AuAgSc (I4mm, #107)
functional: r2SCAN
remark: without LO-TO splitting
ω_max(Γ): 218 1/cm

NaIn3P2Te2 (P-4m2), -2% biaxial strain in the (001) plane
functional: PBEsol
elastic strain energy: 4.728 meV/atom
avg. in-plane stress (+ = tension): -1.257 GPa

AlSnKF6 (P1, #1)
functional: r2SCAN
bulk modulus K: 26 GPa

RhRu (I4_1/amd, #141)
functional: PBEsol
product of resistivity and electron mean free path in the ab plane: 3.847 10⁻¹⁶ Ω m²
c-axis resistivity–mean free path product: 4.433 10⁻¹⁶ Ω m²

GaLiSeS (I2_12_12_1, #24)
functional: DD-r2SCANH
calculated lowest direct bandgap: 4.358 eV

ordered Sr0.5Ca0.5S (R-3m, #166), +2% equibiaxial strain in (10-10)
functional: DD-RSH-CAM
calculated lowest direct bandgap: 4.766 eV

Ti3S5Se (Cm, #8)
functional: r2SCAN+D3(BJ)
density of states within about 0.2 eV of the Fermi energy: 0.096 states/eV per atom

AlWSe4 (Cmmm, #65)
functional: r2SCAN+SOC
density of states within about 0.4 eV of the Fermi energy: 0.593 states/eV per atom

ordered InTe0.5S0.5 (Pmn2_1, #31)
functional: r2SCAN
remark: doubtful: it includes the strain energy of another functional's geometry
formation energy from the elements: -0.50 eV/atom

NbTaMg4N6 (C2, #5)
functional: DD-r2SCANH
calculated bandgap energy: 2.14 eV

TaBa2RbO5 (Immm, #71), (010) biaxial strain, ε_∥ = +1.6%, ε_⊥ = 0
functional: HSE06
calculated lowest direct bandgap: 4.674 eV

GaFeMn2 (P4/mmm, #123)
functional: r2SCAN
remark: doubtful: it relaxed to a cell whose proportions differ from the given one's by over 8%
mean atomic volume: 13.4 Å³/atom

Na2AsPS4 (P1, #1), +1% axial strain in the [001] direction
functional: PBEsol
total (electronic + ionic) dielectric constant: 8.6

Rb2MgI2Cl2 (I4/mmm)
functional: r2SCAN
hole eff. mass (directional harmonic avg.): 1.028 m_0
max. Γ phonon freq. (computed cell): 332.1 1/cm

Be2CuGaSe4 (I-42m)
functional: M06-2X
calculated bandgap energy: 5.40 eV

trigonal silver fulminate (AgNCO) (R-3, #148), P = 12 GPa
functional: PBE0
calculated lowest direct bandgap: 5.026 eV

lonsdaleite germanium, (11-20) biaxial strain, ε_∥ = +2.4%, ε_⊥ = 0
functional: SevenNet-l3i5 (machine-learned potential)
elastic strain energy: 10.63 meV/atom
avg. in-plane stress (+ = tension): 2.800 GPa

NaBrF2 (P6_3/mmc, #194), P = 12 GPa
functional: r2SCAN
a-axis length: 3.395 Å
cell length c: 11.53 Å
crystal density: 4.065 g cm⁻³
average nearest-neighbor distance ⟨d_NN⟩: 2.005 Å
minimum first-shell distance around F: 1.950 Å
first-shell F bond distance (max.): 1.950 Å

Ga3InNP2As (Pmm2, #25), (001) biaxial strain, ε_∥ = +3%, ε_⊥ = 0
functional: TASK
calculated lowest direct bandgap: 0.654 eV

Au2SiS3 (Cmc2_1, #36)
functional: r2SCAN+D3(BJ)-ATM
formation energy from the elements: -0.42 eV/atom

ordered In0.5Ga0.5P (P3m1, #156)
functional: r2SCAN
calculated bandgap energy: 1.03 eV
observed: In0.5Ga0.5P (alloy, F-43m): band gap 1.9 eV (298 K, direct, random alloy (disordered Ga/In))

ZrTiS2Se2 (P-3m1, #164), P = 6 GPa
functional: LDA+SOC
density of states within about 0.2 eV of the Fermi energy: 0.233 states/eV per atom

alpha-Ti (P63/mmc), +1.5% biaxial strain in the (10-10) plane
functional: optB86b-vdW
density of states within about 0.2 eV of the Fermi energy: 1.190 states/eV per atom
average Fermi velocity: 2.619 10⁵ m/s
free-carrier plasma energy averaged over all directions: 3.793 eV
ρ_0λ averaged over transport directions: 11.60 10⁻¹⁶ Ω m²
elastic strain energy: 4.292 meV/atom
avg. in-plane stress (+ = tension): 2.714 GPa
observed: unstrained Ti (P63/mmc): plasma energy 2.52 eV (Drude fit by eye to infrared optical constants)

AlGaBAs3 (Imm2, #44)
functional: PBEsol+D3(BJ)-ATM
calculated lowest direct bandgap: 0.613 eV

Zn2NaKP2 (P4mm, #99)
functional: PBEsol
formation energy from the elements: -0.40 eV/atom

chalcopyrite AgGaSe2 (I-42d)
functional: PBEsol
remark: without LO-TO splitting
ω_max(Γ): 236 1/cm
observed: highest zone-centre phonon 252.1 cm⁻¹ (polarised infrared spectroscopy)

NaIF6 (R-3, #148)
functional: PET-MAD-S 1.6+D3(BJ) (machine-learned potential)
formation energy from the elements: -2.03 eV/atom

ZnHg3S2Se2 (Cmm2, #35)
functional: PET-OMAD-S (machine-learned potential)
isotropic shear modulus μ (Hill approximation): 17.15 GPa
Young's modulus E in the Hill approximation: 46.76 GPa
VRH Poisson's ratio: 0.363
longitudinal sound velocity v_l (polycrystalline): 3.304 km/s
shear sound speed (polycrystalline): 1.532 km/s
Debye temperature Θ_D from the average sound velocity: 175.1 K

Cu2NbZrSi4 (P4mm, #99)
functional: r2SCAN
300 K lattice-scattering resistivity in the basal plane: 15.60 uOhm cm
phonon resistivity ρ_ph parallel to c at room temperature: 70.50 uOhm cm
λ_e-ph: 0.196
electron mean free path at room temperature: 16.27 nm

KLiPdCl6 (P312), -2.4% biaxial strain in the (11-20) plane
functional: mBEEF
mean atomic volume: 26.1 Å³/atom

Ga2InNaS4 (I4/m, #87)
functional: PET-OMat-S (machine-learned potential)
bulk modulus K: 28 GPa

ZnCaSiTe4 (I-4, #82)
functional: LAK
mean atomic volume: 37.0 Å³/atom